Computed values

At the HSE06 level, ScAlN2 (P3m1) (+3.6% uniaxial strain along [11-20], other dimensions held) shows a computed smallest direct gap of 4.322 eV.

In the lab, unstrained Cs2PtCl6 (Fm-3m) shows an optical gap of 2.16 eV (powder). According to AM05, cesium hexachloroplatinate (Fm-3m) (-0.75% [001] uniaxial strain) has a computed smallest direct gap of 1.958 eV.

At the PBEsol+D3 level, Cd2SeSO8 (Pm) (+2% biaxial strain in the (001) plane, other dimensions held) shows a computed smallest direct gap of 2.067 eV.

At the HSE06 level, Ba2PbHfO6 (Fm-3m) (with the lattice vectors of Ba2PbTiO6) shows a computed smallest direct gap of 4.804 eV.

At the PBE level, Ba2ZrTiO6 (P4/mmm) (under an applied pressure of 6 GPa) shows a computed smallest direct gap of 2.083 eV.

According to HSE06, ordered Hf0.25Ti0.75O2 (Cm) has a computed smallest direct gap of 4.193 eV.

At the PBEsol level, a freestanding sheet of ordered Hg0.5Zn0.5Cl2 (with the lattice vectors of HgZnBr4) shows a computed smallest direct gap of 2.481 eV.

According to HSE06, AlBN2 (P-6m2) has a computed smallest direct gap of 4.326 eV.

According to HSE06@PBE, SnGe3Br8 (P-6m2) (-3% biaxial strain in the (0001) plane) has a computed smallest direct gap of 2.688 eV.

At the HSE06 level, InGaScAlO6 (Cm) (under an applied pressure of 5 GPa) shows a computed smallest direct gap of 4.648 eV.

At the LDA level, CdHgI4 (P-4m2) shows a computed smallest direct gap of 1.362 eV.

At the HSE06 level, ZrPtS4 (P2/m) (biaxially strained by +1.6% in the (100) plane, cell otherwise fixed) shows a computed smallest direct gap of 1.795 eV.

According to PBE, Pb2TiHfO6 (Pmm2) ((001)-plane biaxial strain: -1%) has a computed smallest direct gap of 2.312 eV.

At the PBE0@PBE level, ordered Sn0.5Si0.5O2 (P2) (-1.5% [010] uniaxial strain) shows a computed smallest direct gap of 4.713 eV.

According to PBE, Zn5SSe2Te2 (R3m) (+1.2% [11-20] uniaxial strain) has a computed smallest direct gap of 0.354 eV.

At the PBEsol0 level, K2RbBiI6 (Fm-3m) shows a computed smallest direct gap of 4.192 eV.

At the HSE06@PBE level, In6PtGe2O9 (Fm-3m) shows a computed smallest direct gap of 2.358 eV.

According to LAK, Hf3ZrS3Se5 (P3m1) has a computed smallest direct gap of 1.543 eV.

According to HSE06@PBE, MgCdZn4O6 (P2/m) ((001)-plane biaxial strain: +0.8%) has a computed smallest direct gap of 2.660 eV.

Measurements on SrCl2 (Fm-3m) find a band gap of 7.5 eV. At the GW (G0W0@PBE) level, fluorite-type strontium chloride (Fm-3m) shows a computed smallest direct gap of 8.082 eV.

At the LDA level, CaAl2HfO6 (Imm2) ([100] axis strained by +2.4%, remaining dimensions unchanged) shows a computed smallest direct gap of 3.994 eV.

According to HSE06, a sheet of Hf2TiSnS8 has a computed smallest direct gap of 1.507 eV.

According to PBEsol, CuInC2O6 (R-3) (under an applied pressure of 1.5 GPa) has a computed smallest direct gap of 0.324 eV.

According to HSE06@PBE, GeSi11 (Cm) has a computed smallest direct gap of 1.202 eV.

At the BLYP level, Sn2GeSeTe2 (P-3m1) ((0001)-plane biaxial strain: -1.6%) (remark: doubtful: the gap is so narrow that the bands may be crossed or inverted) shows a computed smallest direct gap of 0.320 eV.

According to PBEsol, BaSrHfZrO6 (Pmmm) (+1% [001] uniaxial strain) has a computed smallest direct gap of 3.418 eV.

At the LDA level, HfSnO4 (Cmmm) ((001)-plane biaxial strain: +3%) shows a computed smallest direct gap of 2.017 eV.

According to HSE03, GeBiSb3S7 (P3m1) has a computed smallest direct gap of 0.776 eV.

According to PBE, HfSiC2 (P63mc) has a computed smallest direct gap of 1.098 eV.

At the HSE06@PBE level, Al2AsSb (R3m) (-1.5% biaxial strain in the (0001) plane) shows a computed smallest direct gap of 1.041 eV.

Measurements on unstrained TiO2 (anatase, I41/amd) find a smallest direct gap of 3.98 eV (experiment quoted from earlier work). At the PBE level, anatase titanium dioxide (+2% [001] uniaxial strain) shows a computed smallest direct gap of 2.462 eV.

According to r2SCAN, a freestanding sheet of bismuth sulfide has a computed smallest direct gap of 1.776 eV.